First-principles data

## Mo in #225
DFT-LDA results
volume: 15 A^3/atom
expt.: Mo (Im-3m): volume 15.59 Å³/atom (diffraction)

## ordered Sc0.5Ga0.5N in #166
DFT (PBE) results
volume: 11 A^3/atom

## Cl2CuH4O2 in #12
DFT (PBEsol) results
remark: not the ground state
volume: 12 A^3/atom
expt.: Cl2CuH4O2 (Pmna): volume 12.30 Å³/atom (100 K, diffraction)

## N2SiZn in #156, +1% uniaxial strain along [0001]
DFT (PBE) results
volume: 11 A^3/atom